Computed values

- Ta3B2Si (space group P-3m1), +0.8% uniaxial strain along [0001]: LDA lattice constant a 3.231 Å, lattice constant c 8.809 Å, density 12.35 g/cm³, mean distance to the nearest neighbour 2.302 Å, shortest distance from Ta to its first shell of neighbours 2.219 Å, longest distance from Ta to its first shell of neighbours 2.289 Å
- Ta3Ti2C5 (space group C2/m, No. 12), -1.5% uniaxial deformation along [010]: AM05 density of states within about 0.2 eV of the Fermi level 0.305 states/eV per atom
- Zn3InScO6 (space group R3m, No. 160): MACE-MPA-0 (machine-learned potential) shear modulus (Hill average) 46.24 GPa, Young's modulus (Hill average) 124.0 GPa, elastic constant C11 203.8 GPa, elastic constant C12 121.3 GPa, elastic constant C13 77.46 GPa, elastic constant C33 208.0 GPa
- MgCo2O4 (space group Pmmn), -3.6% biaxial strain in the (100) plane: r²SCAN mean electron effective mass 1.22 m_e
- ordered Na0.5Li0.5Mn2S4 (space group F-43m, No. 216): r²SCAN (remark: doubtful: it includes the strain energy of another functional's geometry) formation energy -0.9 eV/atom
- chalcopyrite AGSe (space group I-42d, No. 122), (001) biaxial strain, ε = +3%: PET-MAD-S 1.6+D3(BJ) (machine-learned potential) volume 25 Å³/atom; vs observed: unstrained AgGaSe2 (I-42d): volume 24.26 Å³/atom (diffraction)
- Y3O4Cl (space group P4/mmm): PBE volume 17 Å³/atom
- CsLuC2O6 (space group C2/c, No. 15), -2% uniaxial deformation along [100]: r2SCAN+D4 (remark: doubtful) hole mass (harmonic mean over directions) 2.980 m_e
- GaAl3O6 (space group R3): PBEsol lattice constant a 4.835 Å, lattice constant c 13.13 Å, density 4.623 g/cm³, mean distance to the nearest neighbour 1.874 Å
- Cs2FCl (space group R-3m, No. 166), (0001) biaxial strain, ε = -1.2%: r²SCAN lattice constant a 4.484 Å, lattice constant c 23.21 Å, density 3.948 g/cm³, mean distance to the nearest neighbour 3.150 Å, shortest distance from Cl to its first shell of neighbours 3.423 Å, longest distance from Cl to its first shell of neighbours 3.423 Å
- 3C-silicon carbide (space group F-43m, No. 216), biaxially strained by +2% in the (001) plane, cell otherwise fixed: PBEsol static dielectric constant 11; vs observed: unstrained SiC (3C, F-43m): static permittivity 10
- In2AlAs2Sb (space group Imm2, No. 44), using the In2AlP2Sb cell parameters: AM05 theoretical band gap 0.4 eV
- Mg2CdZn3O6 (space group P3m1, No. 156): rSCAN theoretical band gap 1.7 eV
- GaAl2PAs2 (space group P3m1, No. 156), +1% uniaxial deformation along [0001]: PBEsol energy relative to the unstrained cell 0.864 meV/atom, uniaxial stress, positive in tension 1.333 GPa
- InGa2As3 (space group Imm2, No. 44): r²SCAN volume 25 Å³/atom
- HFeO2 (space group P-1, No. 2), at a pressure of 6 GPa: LDA volume 8 Å³/atom; vs observed: HFeO2 (Cmc21) at ambient pressure: volume 9.32 Å³/atom (diffraction)
- Ta2TiC3 (space group P-3m1, No. 164): r²SCAN (remark: doubtful: it includes the strain energy of another functional's geometry) formation energy -0.9 eV/atom
- diindium tritelluride, freestanding sheet, biaxial strain ε_∥ = +2.25%: LDA work function 5.6 eV
- ordered ScInSe0.5Te2.5, freestanding sheet: PBE (remark: doubtful) ionization energy 5.5 eV
- h-boron nitride, biaxially strained by +3% in the (0001) plane, cell otherwise fixed: rev-vdW-DF2 mean electron effective mass 0.51 m_e
- ordered Hf0.5Ti0.5Si2 (space group F222, No. 22): r²SCAN (remark: doubtful: it includes the strain energy of another functional's geometry) formation energy -0.5 eV/atom
- CoAgCuAl (space group I-4m2), -2% biaxial strain in the (001) plane: PBE density of states within about 0.4 eV of the Fermi level 0.859 states/eV per atom, largest spin moment on one atom 0.954 μB
- TiTaC2 (space group R-3m, No. 166), (0001) biaxial strain, ε = +1%: PBEsol volume 11 Å³/atom
- LaYH6O6 (space group P-6, No. 174), (0001) biaxial strain, ε = -1.2%: r²SCAN lattice constant a 6.336 Å, lattice constant c 3.707 Å, density 4.250 g/cm³, mean distance to the nearest neighbour 1.180 Å, shortest distance from La to its first shell of neighbours 2.510 Å, longest distance from La to its first shell of neighbours 2.554 Å
- ordered In1.5Ga0.5O3 (space group R3, No. 146): HSE06@PBE theoretical band gap 2.6 eV
- Mg2CdZn3Se6 (space group P3m1), +0.5% biaxial strain in the (11-20) plane: PBEsol volume 25 Å³/atom
- Pb2ZrTiO6 (space group P4/mmm): PBEsol volume 13 Å³/atom
- YGaAlN3 (space group P21), +0.8% uniaxial strain along [010]: PBE volume 13 Å³/atom
- Sc2AlGaN4 (space group P-1), P-1 order with 80% unlike pairs: r2SCAN+rVV10 (remark: doubtful: it includes the strain energy of another functional's geometry) energy relative to the Cm order 3.036 meV/atom
- ordered Hf0.4Zr0.4Ti0.2N (space group I4mm, No. 107): LDA lattice constant a 3.147 Å, lattice constant c 22.21 Å, density 9.925 g/cm³, mean distance to the nearest neighbour 2.176 Å, shortest distance from Zr to its first shell of neighbours 2.163 Å, longest distance from Zr to its first shell of neighbours 2.306 Å
- Zn2SSe (space group P-4m2), at 3 GPa: PBEsol volume 20 Å³/atom
- α-CsSnI3 (space group Pm-3m), +1.6% uniaxial strain along [001]: HSE06 theoretical smallest direct gap 0.772 eV